LuRu2Si2 (I4/mmm), neutral Lu vacancy, 25-atom cell; DFT-r2SCAN; mean density of states in a window of roughly ±0.4 eV centred on EF 0.460 states/eV per atom
Si3GeC2 (P2_1); optB86b-vdW; mean density of states in a window of roughly ±0.4 eV centred on EF 0.182 states/eV per atom
corundum-type Ti2O3; LAK (remark: doubtful); mean density of states in a window of roughly ±0.4 eV centred on EF 0.353 states/eV per atom
InAuSb2 (R3m), Mg on the In site (Mg_{In}), 1 in 7; DFT-PBE; mean density of states in a window of roughly ±0.4 eV centred on EF 0.654 states/eV per atom
PtGe2 (Pnnm), Bi substituting for Ge, 1 in 16; DFT-PBEsol; mean density of states in a window of roughly ±0.4 eV centred on EF 0.347 states/eV per atom
YCI (C2/m), neutral Y vacancy, 24-atom cell; r²SCAN+rVV10; mean density of states in a window of roughly ±0.4 eV centred on EF 0.193 states/eV per atom
Ca3VCAs2 (P-6m2), neutral As-site vacancy (v_{As}), 28-atom cell; DFT-r2SCAN; mean density of states in a window of roughly ±0.4 eV centred on EF 0.491 states/eV per atom; DOS spin polarization near EF 32.74 %; total magnetic moment per cell 8.382 μB; maximum atom-resolved spin moment 1.802 μB
Si7C3Ge4 (R3m), P on the Ge site (P_{Ge}) (next to 4 Si), 25% P; PBE+D3; mean density of states in a window of roughly ±0.4 eV centred on EF 0.181 states/eV per atom
FeB (Cmcm), Cr on the Fe site (Cr_{Fe}), 12.5% Cr; DFT-PBEsol; mean density of states in a window of roughly ±0.4 eV centred on EF 0.746 states/eV per atom; DOS spin polarization near EF -33.81 %; total magnetic moment per cell 9.615 μB; maximum atom-resolved spin moment 1.382 μB
Ni (Fm-3m); revTPSS (remark: doubtful: the cell isn't fully relaxed); mean density of states in a window of roughly ±0.4 eV centred on EF 1.374 states/eV per atom; DOS spin polarization near EF -69.76 %; maximum atom-resolved spin moment 0.657 μB [experiment: ordered moment 0.6 μB (for Ni, reduced to saturation at 0 K)]
Si2CGe (R3m), neutral Ge antisite on the Si site (Ge_{Si}) (4-fold site), 28-atom cell; DFT (LDA); mean density of states in a window of roughly ±0.4 eV centred on EF 0.260 states/eV per atom
GaAlBi2 (P3m1), Si on the Ga site (Si_{Ga}), under +2% of biaxial strain in the (0001) plane, 11.1% Si; PBE+D3; mean density of states in a window of roughly ±0.4 eV centred on EF 0.126 states/eV per atom
In3NPAs (P3m1); AM05; mean density of states in a window of roughly ±0.4 eV centred on EF 0.114 states/eV per atom
Ta2NbC3 (P-3m1), neutral C-site vacancy (V_{C}) (next to 3 Nb and 3 Ta), 24-atom cell; DFT-PBEsol; mean density of states in a window of roughly ±0.4 eV centred on EF 0.358 states/eV per atom
InAu2Bi (P-6m2), Ag on the In site (Ag_{In}), 12.5% Ag; DFT-PBEsol; mean density of states in a window of roughly ±0.4 eV centred on EF 0.314 states/eV per atom
TiSiCSn (P3m1); DFT-PBE; mean density of states in a window of roughly ±0.4 eV centred on EF 0.798 states/eV per atom; DOS spin polarization near EF 19.84 %; maximum atom-resolved spin moment 1.083 μB
1T-TaS2; rev-vdW-DF2; mean density of states in a window of roughly ±0.4 eV centred on EF 0.465 states/eV per atom
Sr4Bi3 (I-43d), Ge on the Bi site (Ge_{Bi}), 16.7% Ge; DFT (LDA) (remark: doubtful); mean density of states in a window of roughly ±0.4 eV centred on EF 0.679 states/eV per atom
ZrPt3Si4 (Pm), neutral Pt-on-Si antisite (site 4 of 4), 32-atom cell; DFT (LDA); mean density of states in a window of roughly ±0.4 eV centred on EF 0.431 states/eV per atom
pyrite-type PdSe2; vdW-DF-C09; mean density of states in a window of roughly ±0.4 eV centred on EF 0.553 states/eV per atom
TiNbAl6 (C2/m); TPSS; mean density of states in a window of roughly ±0.4 eV centred on EF 0.317 states/eV per atom
HfZrC2 (Pmmn), neutral Zr-site vacancy (V_{Zr}), 32-atom cell; DFT-PBE; mean density of states in a window of roughly ±0.4 eV centred on EF 0.258 states/eV per atom
A15 Nb3Ge (Pm-3n), As substituting for Ge, 1 in 8; DFT-r2SCAN (remark: doubtful: the average over energy may be far from the value at the Fermi level itself, and can even change the other way); mean density of states in a window of roughly ±0.4 eV centred on EF 0.925 states/eV per atom
TiNiSi (P4/nmm); DFT-PBE; mean density of states in a window of roughly ±0.4 eV centred on EF 0.640 states/eV per atom